Simulation summary

With PBEsol, we obtain for Al substituting for Mg (site 1 of 3) in Mg5Zn3O8 [R-3m] (20% Al) a theoretical maximum bandgap in the neighbourhood of the Fermi energy of 1.057 eV and a theoretical electronic gap between occupied and empty levels of 0.000 eV.
Calculations on K substituting for Ti in TiO2-II (1 in 8) with PBE0 yield a theoretical maximum bandgap in the neighbourhood of the Fermi energy of 3.247 eV, a theoretical electronic gap between occupied and empty levels of 3.247 eV, a net μ_spin per cell of 3 μ_B and a highest spin magnetic moment among all atomic sites of 0.845 μ_B. When TiO2 (Pbcn) is measured, the optical gap is 3.18 eV (nanostructure, roughly, taken as an indirect gap, at an unstated temperature, by EELS and diffuse reflectance, on a nanocrystalline powder).
Calculations on Ca substituting for Pb (3-fold site) in Pb3O4 [P42/mbc] (1 in 12) with HSE06 yield a theoretical maximum bandgap in the neighbourhood of the Fermi energy of 2.048 eV and a theoretical electronic gap between occupied and empty levels of 2.048 eV. Measurements on undoped Pb3O4 (red lead, P42/mbc) find a band gap of 2.25 eV.
Calculations on Sb_Cd (next to 3 S and 1 Se) in Mg3Cd3S2Se4 [P3m1] (1 out of 12) with HSE06 (remark: doubtful) yield a theoretical maximum bandgap in the neighbourhood of the Fermi energy of 1.012 eV.
Calculations on Ca14Mg4SN11 [P1] with sX-LDA (remark: doubtful: the moment doesn't fit the electron count, so bands are partly filled on this k-mesh) yield a theoretical maximum bandgap in the neighbourhood of the Fermi energy of 1.101 eV, a theoretical electronic gap between occupied and empty levels of 0.000 eV and a highest spin magnetic moment among all atomic sites of 0.039 μ_B.
With PBE0, we obtain for Cr_Cu (site 1 of 2) in Cu3Nb2O8 [P-1] (1 out of 6) (remark: not the ground state; doubtful: the cell isn't fully relaxed) a theoretical maximum bandgap in the neighbourhood of the Fermi energy of 1.787 eV, a theoretical electronic gap between occupied and empty levels of 0.905 eV, a net μ_spin per cell of 7 μ_B and a highest spin magnetic moment among all atomic sites of 2.577 μ_B. As measured, Cu3Nb2O8 (P-1) has a band gap of 2.5 eV (film, 145 nm, 295 K, UV-vis absorption edge).
Calculations on Cd_B (site 2 of 2) in beta-CaB4O7 (1 out of 16) with HSE06 yield a theoretical maximum bandgap in the neighbourhood of the Fermi energy of 4.882 eV, a theoretical electronic gap between occupied and empty levels of 1.969 eV, a net μ_spin per cell of 1 μ_B and a highest spin magnetic moment among all atomic sites of 0.557 μ_B.
Calculations on Ge2As2Te5 [P-3m1] with r2SCAN-L yield a theoretical maximum bandgap in the neighbourhood of the Fermi energy of 0.312 eV and a theoretical electronic gap between occupied and empty levels of 0.312 eV.
Calculations on Hf substituting for V in Ba3V2O8 [R-3m] (1 in 4) with r²SCAN yield a theoretical maximum bandgap in the neighbourhood of the Fermi energy of 3.400 eV and a theoretical electronic gap between occupied and empty levels of 0.558 eV. Experiment gives undoped Ba3V2O8 (R-3m) an optical gap of 3.57 eV (powder, diffuse reflectance edge).
Calculations on a neutral K interstitial in KAgRuCl6 [P312] (27-atom cell) with CAM-B3LYP (remark: doubtful: the cells may be in different spin or electronic states, so their differences needn't come from the stated change) yield a theoretical maximum bandgap in the neighbourhood of the Fermi energy of 1.672 eV.
Calculations on Be_N in Ag3NO3Se [R3c] (1 out of 4) with r2SCAN+rVV10 yield a theoretical maximum bandgap in the neighbourhood of the Fermi energy of 0.974 eV and a theoretical electronic gap between occupied and empty levels of 0.000 eV.
Calculations on GeSi4O10 [Cm] with PBE0 yield a theoretical maximum bandgap in the neighbourhood of the Fermi energy of 7.784 eV and a theoretical electronic gap between occupied and empty levels of 7.784 eV.
With SG4, we obtain for neutral V_S (site 2 of 3) in CdZn5S3Se3 [R3] (24 atoms/cell) a theoretical maximum bandgap in the neighbourhood of the Fermi energy of 1.414 eV and a theoretical electronic gap between occupied and empty levels of 1.414 eV.
Calculations on Zr_Mo in SrMoO4 [C2/c] (1 out of 4) with BEEF-vdW yield a theoretical maximum bandgap in the neighbourhood of the Fermi energy of 3.067 eV and a theoretical electronic gap between occupied and empty levels of 0.085 eV.
With r2SCAN+D3(BJ)-ATM, we obtain for Ag5InF8 [I-4] a theoretical maximum bandgap in the neighbourhood of the Fermi energy of 0.556 eV and a theoretical electronic gap between occupied and empty levels of 0.556 eV.
Calculations on a neutral Ta vacancy in a sheet of TaOI2 (32-atom cell) with HSE06 yield a theoretical maximum bandgap in the neighbourhood of the Fermi energy of 0.553 eV, a theoretical electronic gap between occupied and empty levels of 0.485 eV, a net μ_spin per cell of 1 μ_B and a highest spin magnetic moment among all atomic sites of 0.234 μ_B.